Calculated properties

Zr₂AlC MAX phase, +1% uniaxial strain along [0001] by SevenNet-0 (machine-learned potential) => average volume per atom 17.6 Å³/atom
WNbS₃Se (Pm) by PBE+D3(BJ) => mass density 6.699 g/cm^3, average nearest-neighbor distance 2.438 Å, a-axis lattice constant 5.647 Å, b 3.261 Å, length of lattice vector c 12.16 Å, conventional unit-cell parameter β 90.10 deg
TaNbW₂O₈ (Pm), +1% uniaxial strain along [001] by PBEsol => average volume per atom 11.3 Å³/atom
InAlP₂ (P3m1), +2% biaxial strain in the (11-20) plane, other dimensions held by PBE+D3(BJ) => calculated energy band gap 1.28 eV [measured: In0.5Al0.5P (zincblende random alloy, F-43m): smallest direct gap = 2.6 eV (film, low-temperature optical absorption)]
Mg₂STe (P3m1) by HSE06@PBE => calculated smallest valence-to-conduction band gap at the same k-point 2.159 eV
Mg2CaHgSe4 (R3m) by SevenNet-l3i5 (machine-learned potential) => frequency of the lowest Γ-point optical mode (negative values denote imaginary frequencies) 13.25 cm-1
GeSn2SiO8 (Cmm2) by r2SCAN => calculated smallest valence-to-conduction band gap at the same k-point 2.145 eV
SnSi₅C₆ (P3m1), at 3 GPa by PBEsol => relative change in volume ΔV/V0 -1.434 %
ScMoGa₂ (Pmm2) by PET-OMat-S (machine-learned potential) => average volume per atom 17.4 Å³/atom
WSSe, ultrathin sheet, +1.2% biaxial strain in its plane by GFN1-xTB (tight binding) => frequency of the lowest Γ-point optical mode (negative values denote imaginary frequencies) 209.9 cm-1
PbO-type iron selenide by rVV10 (remark: doubtful: the cells may be in different spin or electronic states, so their differences needn't come from the stated change) => second-order elastic constant C44 10.80 GPa
PbGe2Te3 (P-3m1) by PBEsol => bulk modulus K 52 GPa